First-principles data

Crystal; Symmetry; System; Theory; Remark; Result; experiment
monoclinic Ra4S3O; C2/m; -; r2SCAN+D4; -; E_f -2.28 eV/atom; -
orthorhombic InBiPb2S5; Cmc21; -; GGA-PBEsol; doubtful; conduction-band effective mass 0.24 mₑ; -
CuAl2AsS2; I-4m2; on the lattice of CuAl2AsSe2; LDA; -; lowest Γ-point phonon frequency excluding acoustic modes (imaginary reported as negative) 78.87 1/cm; -
orthorhombic Cd2OSe; Pnma; -; SevenNet-l3i5 (machine-learned potential); -; atomic volume 21.5 Å³ per atom; -
orthorhombic GaIn3Au2Ti2; Fmmm; -; LDA; doubtful: it includes the strain energy of another functional's geometry; E_f -0.32 eV/atom; -
orthorhombic dimagnesium silicate; Cmc21; -; r2SCAN+D4; -; atomic volume 8.6 Å³ per atom; Mg2SiO4 (Pnma): volume 10.37 Å³/atom (295 K, diffraction)
B3 magnesium telluride; -; under uniaxial strain of -1.2% in the [001] direction; GGA-PBEsol; -; calculated smallest valence-to-conduction band gap at the same k-point 2.329 eV; unstrained MgTe (F-43m): band gap 3.5 eV (quoted in the Experimental column of Table 1)
cubic Zn4OTe3; P-43m; +3% (001) biaxial strain; GGA-PBEsol; -; "strain energy 7.390 meV/atom; average in-plane stress (tensile positive) 1.794 GPa"; -
Ti3GaB; Cmcm; -; LDA; -; D(E) averaged from about 0.4 eV below to about 0.4 eV above EF 0.841 states/eV per atom; -
monoclinic GaAl2Ag3O6; C2/m; -; r²SCAN; doubtful; hole conductivity effective mass (directional harmonic mean) 0.972 mₑ; -
rhombohedral ScLiSe2; R-3m; -; AM05; -; E_f -1.67 eV/atom; -
Cs4Ca2Te3S; Cm; -; GGA-PBEsol; -; "average ε∞ 3.993; long-wavelength refractive index n∞ averaged over polarisation directions 1.998"; -